First-principles data

According to PET-MAD-S 1.6 (machine-learned potential), MgCdSi2As4 (space group #82) has a B0 of 62 GPa. At the SevenNet-l3i5 (machine-learned potential) level, LiAgTa2O6 (space group R32) shows a B0 of 144 GPa. At the SevenNet-0 (machine-learned potential) level, In5Ga2Sb7 (space group #160) shows a B0 of 37 GPa. At the PET-OMAD-S+D3(BJ) (machine-learned potential) level, GaAlNP (space group P3m1) shows a B0 of 120 GPa. According to MACE-MPA-0 (machine-learned potential), Fe5Rh4Co (space group #83) has a B0 of 203 GPa. According to PET-OMat-S+D3(BJ) (machine-learned potential), BiSbSeTe2 (space group #10) has a B0 of 34 GPa. According to DFT (PBEsol), YGaPb (space group P-62m) has a B0 of 61 GPa. At the DFT (PBEsol) level, Al4As3P (space group #215) shows a B0 of 76 GPa. At the MACE-MPA-0+D3(BJ) (machine-learned potential) level, Hf3Zr3N6SO2 (space group Cm) shows a B0 of 189 GPa. According to MACE-MPA-0 (machine-learned potential), Sc4AlInN6 (space group Cm) has a B0 of 202 GPa. According to PET-OMat-S+D3(BJ) (machine-learned potential), Sn2Si3C4Ge (space group #1) has a B0 of 145 GPa. At the SevenNet-0 (machine-learned potential) level, Pt3NiSi4 (space group P21/m) shows a B0 of 161 GPa. At the GFN1-xTB (tight binding) level, Ga6N5As (space group #156) shows a B0 of 84 GPa. According to EAM (force field), FePt2Ni (space group Pmmm) has a B0 of 212 GPa. At the GFN1-xTB (tight binding) level, In6P2As3Sb (space group #8) shows a B0 of 56 GPa. At the DFT (PBE) level, BaCaRe2H18 (space group #164) shows a B0 of 35 GPa. At the PET-OMat-S (machine-learned potential) level, HfNiSi2 (space group #31) shows a B0 of 146 GPa. According to EAM (force field), FeCoNi (space group #44) has a B0 of 155 GPa. As measured, FeCoNi (alloy, Fm-3m) has a bulk modulus of 177 GPa (from single-crystal sound velocities). At the DFT (PBE) level, Cu3NiAl4 (space group #229) shows a B0 of 131 GPa. According to PET-MAD-S 1.6+D3(BJ) (machine-learned potential), HgZnSeTe (space group R3m) has a B0 of 48 GPa. At the SevenNet-l3i5 (machine-learned potential) level, Ga3Al2PAs4 (space group #160) shows a B0 of 63 GPa. At the PET-OMat-S (machine-learned potential) level, Cs7K5In2As6 (space group #6) shows a B0 of 9 GPa. According to PET-OMat-S (machine-learned potential), In2AlP2Sb (space group #44) has a B0 of 54 GPa. At the DFT (PBEsol) level, WTiO4 (space group #119) shows a B0 of 195 GPa. According to PET-OMat-S (machine-learned potential), RuPt4 (space group #71) has a B0 of 249 GPa. According to MACE-MPA-0 (machine-learned potential), Ta2AsPO10 (space group C2) has a B0 of 66 GPa. At the DFT (PBEsol) level, Zn5S2Se2Te (space group #44) shows a B0 of 68 GPa. According to PET-OMat-S (machine-learned potential), RuNiGe2 (space group #4) has a B0 of 154 GPa. According to DFT (PBEsol), Ge3Si7 (space group #44) has a B0 of 86 GPa. According to PET-OMat-S (machine-learned potential), RuGeS (space group Pmn21) has a B0 of 142 GPa. At the DFT (PBEsol) level, InGa3Sb4 (space group #215) shows a B0 of 49 GPa. According to MACE-MPA-0 (machine-learned potential), diamond (C) has a B0 of 359 GPa. Experiment gives it a bulk modulus of 443 GPa (diamond).